Q: What does DFT-HSE06 give for GaVSe$_{4}$ (Pnc2)?
A: The density of states within about 0.4 eV of the Fermi level is 0.304 states/eV per atom.

Q: What does vdW-DF-cx give for CaLa$_{2}$IrO$_{6}$ (R$\bar{3}$)?
A: The net moment is 0.10 μB/atom.

Q: What does DFT-HSE06 give for PtNi$_{7}$ (P$\bar{6}$m2) (+1% axial strain in the [11$\bar{2}$0] direction) (remark: doubtful: the cell isn't fully relaxed)?
A: The volume is 12.3 Å³/atom.

Task: estimate the r2SCAN+rVV10 result for HfW$_{4}$Se$_{10}$ (P$\bar{3}$m1).
Answer: density of states within about 0.4 eV of the Fermi level 0.426 states/eV per atom

Task: estimate the HSE06+D3(BJ) result for CN$_{2}$OSe$_{2}$ (P2$_{1}$2$_{1}$2$_{1}$).
Answer: calculated band gap 1.96 eV

Q: What does DFT-PBEsol give for CuCo$_{2}$Sn$_{2}$ (Pmma) ((100) in-plane biaxial strain of +1.6%)?
A: The volume is 15.2 Å³/atom.

Task: estimate the DFT-r2SCAN result for CdGaSbSe (R3m).
Answer: energy of formation -0.48 eV/atom

Q: What does DFT-r2SCAN give for Y$_{3}$Sc$_{3}$RhPbSi (P$\bar{6}$) ((0001) in-plane biaxial strain of -3.6%)?
A: The calculated band gap is 0.00 eV.

Task: estimate the HSEsol result for AgCuIn$_{2}$Se$_{4}$ (I$\bar{4}$2m).
Answer: calculated band gap 0.50 eV
In experiments on AgCuIn2Se4 (alloy, I-42d), the band gap is 1.14 eV (film, optical absorption).

Q: What does DFT-PBEsol give for Zr$_{4}$PtCu (I422) ((100) in-plane biaxial strain of -1%)?
A: The volume is 18.9 Å³/atom.

Q: What does TM give for MnFeS$_{2}$ (P$\bar{4}$m2) ((001) in-plane biaxial strain of -1%) (remark: not the ground state; doubtful)?
A: The density of states within about 0.2 eV of the Fermi level is 0.446 states/eV per atom, the mean Fermi velocity is 1.139 10⁵ m/s, the spin polarisation near the Fermi level is 41.67 % and the largest spin moment on one atom is 2.896 μB.

Q: What does PET-OMat-S+D3(BJ) (machine-learned potential) give for Sb$_{2}$Se$_{2}$Te (R3m)?
A: The volume is 28.1 Å³/atom.
In the lab, it shows a volume of 28.79 Å³/atom (diffraction).

Task: estimate the optB88-vdW result for NaZnP (P-6m2).
Answer: elastic constant C33 48.36 GPa, elastic constant C44 2.42 GPa and Poisson's ratio (Hill average) 0.314

Q: What does WC give for Na$_{2}$MnF$_{6}$ (P$\bar{3}$1m) (without spin polarization)?
A: The volume is 12.6 Å³/atom.

Q: What does DFT-HSE06 give for V4NO (I41md) (on the lattice of Ti4NO)?
A: The calculated band gap is 0.00 eV.

Q: What does DFT-r2SCAN give for Rb$_{2}$ReCl$_{6}$ (Fm$\bar{3}$m)?
A: The largest spin moment on one atom is 2.488 μB and the median energy of the optical transitions is 9.362 eV.

Task: estimate the DFT-r2SCAN result for W$_{2}$Ru$_{5}$Ni (Amm2) (+2% biaxial strain parallel to (001), zero out-of-plane strain).
Answer: mean distance to the nearest neighbour 2.682 Å, shortest distance from Ni to its first shell of neighbours 2.674 Å and longest distance from Ni to its first shell of neighbours 2.775 Å

Q: What does rVV10 give for CO$_{2}$ (carbon dioxide) (Cmce) (P = 4 GPa)?
A: The calculated smallest direct gap is 7.214 eV.

Q: What does DFT-r2SCAN give for Ba3Fe2SnO9 (P-3m1)?
A: The net moment is 0.53 μB/atom.

Task: estimate the PET-MAD-S 1.6 (machine-learned potential) result for Hf$_{5}$C$_{4}$O (R$\bar{3}$m) (-1% axial strain in the [11$\bar{2}$0] direction).
Answer: energy relative to the unstrained cell 1.456 meV/atom and uniaxial stress, positive in tension -3.663 GPa

Task: estimate the DFT-r2SCAN result for Mg2Ge (Pnma).
Answer: lattice constant a 7.044 Å, lattice constant b 4.205 Å, lattice constant c 8.032 Å, density 3.385 g/cm³, mean distance to the nearest neighbour 2.697 Å and shortest distance from Ge to its first shell of neighbours 2.644 Å
In the lab, Mg2Ge (cubic, Fm-3m) shows a density of 3.09 g/cm³.

Q: What does HSE06@PBE give for a two-dimensional (2D) nanosheet of PbI$_{2}$ (lead iodide) (under an in-plane biaxial strain of -0.5%)?
A: The ionization energy is 6.85 eV.

Q: What does DFT-PBEsol give for Cs2CrClBr5 (I4mm) (no spin)?
A: The density of states within about 0.4 eV of the Fermi level is 0.906 states/eV per atom and the energy relative to the ferromagnetic start is 886.2 meV per Cr atom.

Q: What does SevenNet-l3i5 (machine-learned potential) give for Rh$_{2}$NiAl$_{4}$ (R$\bar{3}$m) ((0001) in-plane biaxial strain of -4.5%)?
A: The energy relative to the unstrained cell is 39.98 meV/atom and the mean in-plane stress, positive in tension is -9.900 GPa.